{"formula": "Li2US3", "sg": "C2/m, monoclinic", "xc": "HSE06", "theoretical VBM–CBM gap [eV]": 0.0}
{"formula": "W5Se2", "sg": "I4/mmm, tetragonal", "xc": "LDA (VWN)", "theoretical VBM–CBM gap [eV]": 0.0}
{"formula": "Zr4NiPdGe2Si2", "sg": "Cm", "xc": "HSE06", "theoretical VBM–CBM gap [eV]": 0.0}
{"formula": "VAu", "sg": "P4/mmm, tetragonal", "case": "+3% uniaxial strain along [001]", "xc": "AM05", "theoretical VBM–CBM gap [eV]": 0.0}
{"formula": "PtNi6Ge", "sg": "P-6m2, hexagonal", "case": "spins ferromagnetic", "xc": "LDA (VWN)", "theoretical VBM–CBM gap [eV]": 0.0}
{"formula": "FeAu7", "sg": "I4/mmm, tetragonal", "xc": "HSE06", "theoretical VBM–CBM gap [eV]": 0.0}
{"formula": "Na2CaBr4", "sg": "I4/mmm", "xc": "PBEsol", "theoretical VBM–CBM gap [eV]": 3.1}
{"formula": "NbSi5C6", "sg": "P-4m2, tetragonal", "xc": "SCAN", "theoretical VBM–CBM gap [eV]": 0.0}
{"formula": "YCrRh6", "sg": "P4/mmm, tetragonal", "case": "on the lattice of YCrPt6", "xc": "N12", "theoretical VBM–CBM gap [eV]": 0.0}
{"formula": "Hf3MnPd12", "sg": "P4/mmm", "xc": "HSE06", "theoretical VBM–CBM gap [eV]": 0.0}
{"formula": "Cs2PdHgBr6", "sg": "I4/mmm, tetragonal", "case": "-1% uniaxial strain along [100]", "xc": "GW (G₀W₀@PBEsol)", "theoretical VBM–CBM gap [eV]": 2.2}
{"formula": "Cu4InGaAl2S8", "sg": "Amm2", "xc": "M06-HF", "theoretical VBM–CBM gap [eV]": 7.8}
{"formula": "RbCrSe2", "sg": "R-3m, rhombohedral", "case": "spins parallel", "xc": "HSE06", "theoretical VBM–CBM gap [eV]": 1.8}
{"formula": "TaRhCu2", "sg": "Pmmn, orthorhombic", "case": "on the lattice of TaNiCu2", "xc": "PBEsol", "theoretical VBM–CBM gap [eV]": 0.0}
{"formula": "Cr3Hf2Ta3C8", "sg": "P2/m, monoclinic", "xc": "HSE12s", "theoretical VBM–CBM gap [eV]": 0.0}
{"formula": "Mg3BN3", "sg": "P4/mmm", "case": "+1.5% biaxial strain in the (100) plane", "xc": "HSE06", "theoretical VBM–CBM gap [eV]": 1.3}
{"formula": "KBrF2", "sg": "R-3m", "xc": "MGGAC", "theoretical VBM–CBM gap [eV]": 3.8}
{"formula": "Sr2Ca2SiGe", "sg": "Imma", "case": "-3% biaxial strain in the (001) plane", "xc": "PBEsol", "remark": "doubtful: the gap is so narrow that the bands may be crossed or inverted", "theoretical VBM–CBM gap [eV]": 0.1}
{"formula": "ordered MgSe0.8Te0.2", "sg": "R3m, rhombohedral", "xc": "r²SCAN", "theoretical VBM–CBM gap [eV]": 2.1}
{"formula": "Au2CdGeS4", "sg": "Pmn21, orthorhombic", "case": "on the lattice of Ag2CdGeS4", "xc": "PBEsol", "theoretical VBM–CBM gap [eV]": 0.9}
{"formula": "Cd2SnSiP4", "sg": "I-4, tetragonal", "xc": "SCAN0", "theoretical VBM–CBM gap [eV]": 2.8}
{"formula": "Fe3Co3Cu4", "sg": "P3m1", "case": "on the lattice of Fe3Co3Pd4", "xc": "HSE12s", "theoretical VBM–CBM gap [eV]": 0.0}
{"formula": "Zn2Si2P3Sb", "sg": "C2, monoclinic", "case": "on the lattice of Zn2Si2P3As", "xc": "PBEsol+D3", "theoretical VBM–CBM gap [eV]": 0.7}
{"formula": "Pb2Mg2SSe3", "sg": "P4mm, tetragonal", "case": "at 4.5 GPa", "xc": "M06-HF", "theoretical VBM–CBM gap [eV]": 5.9}
{"formula": "Mg2C3", "sg": "Pnnm", "case": "-2% biaxial strain in the (001) plane", "xc": "r2SCANh", "theoretical VBM–CBM gap [eV]": 2.8}
{"formula": "W4Mo3", "sg": "R-3m, rhombohedral", "xc": "HSE06", "theoretical VBM–CBM gap [eV]": 0.0}
{"formula": "Ag3Cd2PO6", "sg": "C2/m, monoclinic", "xc": "HSE06", "theoretical VBM–CBM gap [eV]": 1.6}
{"formula": "Ba3Au2Hg2Sb4", "sg": "P-3m1, trigonal", "xc": "r²SCAN", "theoretical VBM–CBM gap [eV]": 0.0}
{"formula": "Pb2SeS", "sg": "P4/mmm", "case": "-1.5% biaxial strain in the (001) plane", "observed": "unstrained PbS0.5Se0.5 (alloy, Fm-3m): band gap = 0.33 eV (300 K)", "xc": "PBEsol", "theoretical VBM–CBM gap [eV]": 0.0}
{"formula": "ZrMoSnSe6", "sg": "P3m1, trigonal", "xc": "HSE12", "theoretical VBM–CBM gap [eV]": 0.0}
{"formula": "karrooite (magnesium dititanate)", "case": "+5.4% shear strain between [010] and [100]", "observed": "unstrained MgTi2O5 (Cmcm): band gap = 3.6 eV (298 K)", "xc": "EV93", "theoretical VBM–CBM gap [eV]": 2.9}
{"formula": "ordered Sn1.25Si0.75Pb", "sg": "P3m1, trigonal", "case": "at 0.5 GPa", "xc": "optB88-vdW", "theoretical VBM–CBM gap [eV]": 0.0}